With r²SCAN+rVV10, we obtain for MnAuTe<sub>2</sub> in R-3m, #166 a largest spin moment within a sphere of 4.06 μB. Experiment gives FePO4 (Pnma) an ordered moment of 4.15 μB (for Fe, at 2 K, by neutron diffraction, on a powder). Calculations on olivine iron phosphate with r²SCAN+U yield a largest spin moment within a sphere of 3.97 μB and a best other order less best altermagnet of -2.6 meV per magnetic atom. With r²SCAN+U, we obtain for Mn<sub>2</sub>VSbO<sub>6</sub> in P2<sub>1</sub>/c, #14 a largest spin moment within a sphere of 4.20 μB and a best other order less best altermagnet of -3.4 meV per magnetic atom. With r²SCAN, we obtain for Hf<sub>2</sub>FeRu in P4/mmm, #123 a largest spin moment within a sphere of 1.17 μB. Calculations on La<sub>3</sub>AuGe<sub>3</sub> in Imm2, #44 with r²SCAN yield a largest spin moment within a sphere of 0.18 μB. With r²SCAN+U, we obtain for SrLaCoRuO6 in Pc a largest spin moment within a sphere of 2.59 μB and a best other order less best altermagnet of -6.7 meV per magnetic atom. Calculations on Fe<sub>3</sub>Cl<sub>8</sub> in C2/m, #12 with r²SCAN+U+rVV10 yield a largest spin moment within a sphere of 3.84 μB. With r²SCAN, we obtain for ZrTi<sub>2</sub>Mn<sub>9</sub> in C2/m, #12 a largest spin moment within a sphere of 3.26 μB.